First-principles data

MACE-MPA-0 (machine-learned potential) predicts that Ca2PbSnO6 (#12) (remark: without LO-TO splitting) has a maximum zone-center phonon frequency (no LO-TO splitting) of 651 cm⁻¹. HSE06@PBE predicts that a 2D sheet of Ga2SeS has a theoretical VBM–CBM gap of 2.87 eV. r2SCAN meta-GGA gives SnCdTe2 (#166) a DOS near E_F (about ±0.2 eV) of 0.215 states/eV per atom and a mean magnitude of the group velocity on the Fermi surface of 6.028 10⁵ m/s. PET-MAD-S 1.6 (machine-learned potential) predicts that Sn3CSi (#160) has a formation enthalpy of 0.59 eV/atom. PBE+D3 predicts that InGa2AlO6 (R3) has a conduction-band effective mass of 0.23 m0. HSE06@PBE gives Y3SiN4Br (#215) (under +4.5% shear between [110] and [001]) a theoretical minimum vertical band gap of 3.062 eV. PBE+D4 predicts that InGaSeTe (#160) ((0001) in-plane biaxial strain of +1.5%, no out-of-plane cell relaxation) (remark: without LO-TO splitting) has a maximum zone-center phonon frequency (no LO-TO splitting) of 252 cm⁻¹. PET-MAD-S 1.6 (machine-learned potential) predicts that NbTa2Si6 (#12) has a lowest optical phonon frequency at Γ (imaginary shown as negative) of 120.7 cm⁻¹. DFT-LDA gives Sc2Ge2Se5 (#164) a harmonic mean of the directional hole effective masses of 0.654 m0. DFT (PBEsol) predicts that diplatinum silicide (#194) has a DOS near E_F (about ±0.2 eV) of 0.413 states/eV per atom. DFT (PBEsol) gives Ge9Si2C5 (#6) a shortest Ge–X distance (X in the first shell) of 1.909 Å and a maximum first-shell Ge–neighbour separation r_max of 3.075 Å. r2SCAN meta-GGA gives CuMnAsO4 (Pnma) a net spin moment of 0.00 μB/atom. DFT (PBEsol) gives LiScS2 (#156) (keeping the LiGaS2 lattice) (remark: doubtful) a mean Sc-site bond distance (CN = 4) of 2.391 Å. r2SCAN+D4 predicts that bismuth disulfide (#194) has a theoretical VBM–CBM gap of 0.00 eV. As measured, BiS2 (monoclinic high-pressure phase, C2/m) has a band gap of 1.1 eV (powder, UV-Vis-NIR spectroscopy). DFT (PBEsol) gives a sheet of Hf3TiSe8 (+0.5% uniaxial strain in its plane, at right angles to a shortest lattice vector) an ionisation energy of 5.49 eV. r2SCAN meta-GGA predicts that Bi3Fe2CoO9 (#12) has a net spin moment of 0.00 μB/atom. SCAN predicts that WCrN2 (#156) has a net spin moment of 0.49 μB/atom. DFT (PBE) predicts that Ga4AlAsPSb3 (#8) (uniaxial strain ε = -1.5% along [001]) has a maximum first-shell As–neighbour separation r_max of 2.518 Å and a mean transverse strain ε_trans of 0.294 %. r2SCAN meta-GGA predicts that Ge4SeTe3 (P4/mmm) has a volume of 25.5 Å3/atom. PET-OMat-S (machine-learned potential) predicts that In2Ga3Al3N8 (#6) has a Hill-averaged shear modulus G_H of 91.95 GPa, an E_Hill of 231.3 GPa, a Poisson's ratio (Voigt–Reuss–Hill average) of 0.258, an estimated Vickers hardness (empirical correlation) of 13.88 GPa, a longitudinal sound velocity v_l (polycrystalline) of 7.280 km/s and a polycrystalline shear wave velocity of 4.160 km/s. DFT (PBEsol) predicts that Ta2VN3 (#174) has a volume of 10.5 Å3/atom. r2SCAN meta-GGA predicts that Mn5FeSn2 (#38) (at 15 GPa) has a net spin moment of 1.43 μB/atom. r2SCAN+D4 predicts that Ag2Cu2Cl3Br (#25) (remark: doubtful: it includes the strain energy of another functional's geometry) has a formation enthalpy of -0.50 eV/atom. DFT (PBE) gives rock-salt hafnium nitride (#225) (biaxial ε_∥ = +0.75%, (001) plane) a volume of 11.9 Å3/atom. Measurements on unstrained HfN (Fm-3m) find a volume of 11.53 Å³/atom (diffraction). PET-OMAD-S (machine-learned potential) predicts that 4H-germanium has a Hill-averaged shear modulus G_H of 40.67 GPa, an E_Hill of 100.2 GPa, a single-crystal elastic constant C11 of 119.0 GPa, a single-crystal elastic constant C12 of 37.38 GPa, a single-crystal elastic constant C13 of 29.36 GPa and a single-crystal elastic constant C33 of 131.1 GPa. In experiments on Ge (Fd-3m), the shear modulus is 55 GPa (polycrystal, 298 K) and the Young's modulus is 133 GPa (polycrystal, 298 K). revPBE+D3(BJ) gives NaInSe2 (R-3m) (+2.4% uniaxial strain along [1-100], other dimensions held) a theoretical VBM–CBM gap of 1.10 eV. PBE0@PBE predicts that Si2CGe (#122) (biaxial ε_∥ = +2%, (001) plane) has a theoretical minimum vertical band gap of 1.419 eV. SevenNet-0 (machine-learned potential) predicts that SnSrRu2O6 (#44) has a lowest optical phonon frequency at Γ (imaginary shown as negative) of 97.20 cm⁻¹. DFT (PBE) gives eta carbide (Fe2C) (collinear AFM, moments changing sign from one (001) plane to the next) a DOS near E_F (about ±0.2 eV) of 0.683 states/eV per atom and a maximum site-projected spin moment of 1.709 μ_B. DFT (PBE) gives Cr3MnGaIn (P4mm) a volume of 13.5 Å3/atom. DFT (PBE) predicts that defect chalcopyrite mercury thiogallate (#82) (uniaxial strain ε = -1% along [001]) has a conduction-band effective mass of 0.19 m0. r2SCAN meta-GGA gives KLaHf2Se6 (#123) a theoretical VBM–CBM gap of 0.45 eV.